Simulation summary

Calculations on the (0 0 1) surface plane of layered perovskite Sr$_{2}$VO$_{4}$ (18.8 Å thin film) with DFT-PBEsol yield a specific surface energy of 0.7 J/m2.
Calculations on the (0 1 0) surface plane of ordered Mg$_{0.8}$Zn$_{0.2}$O in Immm, #71 (4.2 Å thin film) with DFT-r2SCAN yield an ionization energy of 5.2 eV.
Calculations on Au substituting for Zn in Mg2CdZnO4 in P4mm (1 in 4) with DFT-PBE yield an a-axis lattice constant of 3.125 Å, a lattice constant c of 9.354 Å, an average of the 5 shortest interatomic distances from the doping site of 2.355 Å and a relative change in mean atomic volume of 3.471 %.
With DFT-PBEsol, we obtain for Cs$_{2}$Pd$_{2}$PtS$_{4}$ in Fmmm, #69 (remark: doubtful) a direction-averaged hole mass m$_{h}$ (harmonic mean) of 3.293 mₑ.
With DFT-r2SCAN, we obtain for Te substituting for Sb (next to 4 Al) in GaAl3PSb2As in Pm (1 in 8) (remark: doubtful) an energy of substitution of 0.4 eV.
With DFT (LDA), we obtain for a neutral F-site vacancy in ZrNbF$_{6}$ in Fm$\bar{3}$m, #225 (supercell of 32 atoms) (remark: doubtful) a near-Fermi-level density of states (DOS, window half-width ≈ 0.4 eV) of 0.879 states/eV per atom.
Calculations on a neutral Ga-site vacancy in LiGa in Fd$\bar{3}$m, #227 (supercell of 32 atoms) with MS2 yield a near-Fermi-level density of states (DOS, window half-width ≈ 0.4 eV) of 0.163 states/eV per atom.
Calculations on Ta substituting for Ti in TiSnS3Se in P3m1 (1 in 4) with DFT-PBE (remark: doubtful: it includes the strain energy of another functional's geometry) yield an energy of substitution of 0.8 eV.
Calculations on the (100) surface of Sr2TiSnO6 in I4/m (5.6 Å film) with DFT-PBEsol yield a specific surface energy of 1.0 J/m2.
Calculations on MgZn$_{3}$S$_{3}$Se in Cm, #8 with DFT-PBEsol yield a shortest interatomic distance of 2.310 Å.
With PET-OMAD-S (machine-learned potential), we obtain for Rb$_{5}$Sr$_{2}$Bi$_{3}$ in I4/mmm, #139 a V/N of 46 Å^3/atom.
Calculations on a sheet of 3R-tungsten disulfide in R3m, #160 (5L) with PBE+D3(BJ) (remark: doubtful) yield an ionization energy of 4.8 eV. Experimentally, WS2 (R3m) has an ionisation energy of 5.74 eV (film, 1 layer).
Calculations on ordered Al$_{0.75}$In$_{0.25}$ in Pm$\bar{3}$m, #221 with revPBE yield a formation energy per atom of 0.2 eV per atom.
With DFT (LDA), we obtain for a neutral Sb-on-In antisite (next to 1 P and 3 Sb) in In4P2AsSb in R3m (32-atom cell, from the pure elements) (remark: doubtful) a defect formation enthalpy ΔH$_{f}$ of 1.4 eV.
Calculations on a sheet of Hf$_{2}$TiS$_{6}$ in C2/m, #12 (2L) with DFT (LDA) yield an electron affinity χ of 5.8 eV.
With DFT-PBEsol, we obtain for the (100) surface of Nb2CN in Imm2 (4.5 Å film) a mean nearest-neighbour distance of 2.027 Å, a slab thickness d between the centres of the outermost atoms of 2.954 Å and a shortest interatomic distance of 1.963 Å.
With HSEsol, we obtain for a sheet of BiSbSe$_{3}$ in R3m, #160 (1L) a computed band gap of 1.2 eV.
With DFT-PBE, we obtain for a (110) film of WSi$_{2}$ (tungsten disilicide) (≈9 Å thick, W → Nb substitution at the outermost W sites) a near-Fermi-level density of states (DOS, window half-width ≈ 0.2 eV) of 0.585 states/eV per atom.
With DFT-PBEsol, we obtain for the (1 0 0) surface plane of SrZnNF in P4/nmm, #129 (7.3 Å thin film) an ionization energy of 4.6 eV.
Calculations on MoFeAl in I4mm, #107 with RPBE yield a near-Fermi-level density of states (DOS, window half-width ≈ 0.2 eV) of 0.724 states/eV per atom and an average electron speed at the Fermi level of 2.945 10⁵ m/s.
With MACE-MPA-0 (machine-learned potential), we obtain for Mg2Ni in I4/mcm a formation energy per atom of -0.2 eV per atom. In experiments on Mg2Ni (P6222), the formation enthalpy is -51.9 kJ/mol, or -0.179 eV/atom.
Calculations on marcasite-type ruthenium diarsenide in Pnnm, #58 with DFT-r2SCAN yield a computed band gap of 0.6 eV. When RuAs2 (Pnnm) is measured, the band gap is 0.69 eV (powder, temperature-dependent resistivity).
With DFT-PBE, we obtain for the (0 1 0) surface plane of ordered PbS$_{0.5}$Te$_{0.5}$ in C2/m, #12 (17.6 Å thin film) a computed min. direct gap of 0.817 eV.
With DFT-PBE, we obtain for the (0 0 1) surface plane of rock salt lanthanum monoselenide in Fm$\bar{3}$m, #225 (15.3 Å thin film) a specific surface energy of 0.5 J/m2.
With DFT-PBEsol, we obtain for the (11-20) surface of MgCdTe2 in R3m (11.4 Å film) a computed band gap of 1.8 eV.
Calculations on the (1 1 0) surface plane of Mn$_{2}$CoNi in P4/mmm, #123 (6.1 Å thin film) with PW91 (remark: doubtful: it includes the strain energy of another functional's geometry) yield a specific surface energy of 2.4 J/m2.
Calculations on a neutral As-on-Ga antisite defect in GaAl$_{2}$As$_{3}$ in C2/m, #12 (supercell of 30 atoms) with DFT-PBEsol yield a mean outward NN displacement Δr around the defect of -0.003 Å and a greatest distance moved by any host atom of 0.035 Å.
Calculations on Sb substituting for Zn (site 1 of 3) in Mg3Zn3S5Se in P3m1 (1 in 12) with PET-OMat-S+D3(BJ) (machine-learned potential) yield an energy of substitution of 2.9 eV.
With DFT-PBEsol, we obtain for SnGeSi in Cm, #8 a shortest distance between non-H atoms of 2.347 Å.
With PBE0@PBE, we obtain for a (001) film of SrS (about 12 Å thick) a computed band gap of 4.3 eV.
With DFT-PBEsol, we obtain for TaZrCN in P4/mmm a near-Fermi-level density of states (DOS, window half-width ≈ 0.2 eV) of 0.319 states/eV per atom and an average electron speed at the Fermi level of 8.918 10⁵ m/s.
With PET-OMat-S (machine-learned potential), we obtain for the (1 1 0) surface plane of AgCuNiSn in F$\bar{4}$3m, #216 (6.5 Å thin film) a specific surface energy of 0.9 J/m2.